At the LAK level, B2 RuV shows an enthalpy of formation of -0.33 eV per atom. According to optB88-vdW, Na2O (Pn-3m, #224) has an atomic volume of 21.2 Å3/atom. In the lab, Na2O (Fm-3m) shows a volume of 14.25 Å³/atom (diffraction). At the SevenNet-0 (machine-learned potential) level, Ta2NbN3 (P3) (-2.4% uniaxial strain along [11-20]) shows a strain energy per atom of 3.393 meV per atom and a uniaxial stress (tension positive) of -3.840 GPa. At the PET-OMAD-S (machine-learned potential) level, orthorhombic Ba2SiO4 (biaxially strained by +1.5% in the (010) plane, cell otherwise fixed) shows a strain energy per atom of 3.761 meV per atom and a mean in-plane normal stress in the tension-positive convention of 2.424 GPa. According to GGA-PBE, SnAl2O5 (P-1, #2) ((001) in-plane biaxial strain of -0.8%) has a strain energy per atom of 1.056 meV per atom and a mean in-plane normal stress in the tension-positive convention of -1.769 GPa. According to GGA-PBEsol, Ba2MnMoSe6 (I4/m) (remark: not the ground state; doubtful) has a spin polarization P close to the Fermi level of -52.37 %. According to GGA-PBE, Ga2InYO6 (P-3m1, #164) has a computed lowest direct bandgap of 2.284 eV. According to PET-OMat-S (machine-learned potential), 2H-AlN (-2.25% [11-20] uniaxial strain) has an atomic volume of 10.5 Å3/atom. Experiment gives unstrained AlN (P63mc) a volume of 10.43 Å³/atom (diffraction).